Computed values

B2 AlRu by PBEsol → C44 136.9 GPa, direction-averaged ω_p 7.869 eV, ρ × λ (directional average) 5.561 10⁻¹⁶ Ω m², Poisson's ratio ν_H in the Hill approximation 0.277, longitudinal acoustic velocity (polycrystalline average) 6.813 km/s, transverse acoustic velocity v_T in polycrystalline form 3.783 km/s [experiment: Poisson's ratio 0.28 (polycrystal, experimental column of Table 8)]
trigonal GeSi (P-3m1, no. 164), +1.2% uniaxial strain along [0001] by GFN1-xTB (tight binding) → elastic strain energy 1.401 meV atom⁻¹, uniaxial stress (tension positive) 1.599 GPa
2H-LiNbS2 (P63/mmc) by GW (G0W0@PBE) → theoretical direct gap E_g,dir 2.050 eV
orthorhombic NNaO2 (Imm2, no. 44), +1% biaxial strain in the (010) plane, other dimensions held by r2SCAN → electron band mass 2.70 m₀
CdCl2-type Br2Cd (R-3m, no. 166), +1.2% biaxial strain in the (0001) plane by rev-vdW-DF2 → elastic strain energy 1.196 meV atom⁻¹, mean in-plane stress σ_∥ (positive = tensile) 0.665 GPa
antiperovskite AlCSc3 (Pm-3m, no. 221) by r2SCAN (remark: doubtful: it includes the strain energy of another functional's geometry) → formation energy from the elements -0.74 eV per atom
tetragonal C3HfTa2 (I4/mmm, no. 139) by PET-OMAD-S (machine-learned potential) → incompressibility 281 GPa
SrMgGe (P-6m2) by PET-OMat-S (machine-learned potential) → lowest zone-center optical phonon frequency (negative if imaginary) 51.32 cm^-1
alpha-Hf, -2% biaxial strain in the (0001) plane by PBE → average volume per atom 22.0 Å³/atom [experiment: unstrained Hf (P63/mmc): volume 22.38 Å³/atom (diffraction)]
tetragonal InN2Sc (P-4m2, no. 115), +1% biaxial strain in the (001) plane by PBEsol → theoretical direct gap E_g,dir 1.935 eV
cubic SiTc (P213, no. 198) by PET-OMAD-S (machine-learned potential) → G_H 101.3 GPa, VRH-averaged elastic modulus E 264.9 GPa, C11 333.5 GPa, C12 176.3 GPa, C44 120.1 GPa, Poisson's ratio ν_H in the Hill approximation 0.307
SiC (P3m1) by GLLB-SC → theoretical VBM–CBM gap 1.19 eV [experiment: SiC (4H polytype, P63mc): band gap 3.26 eV]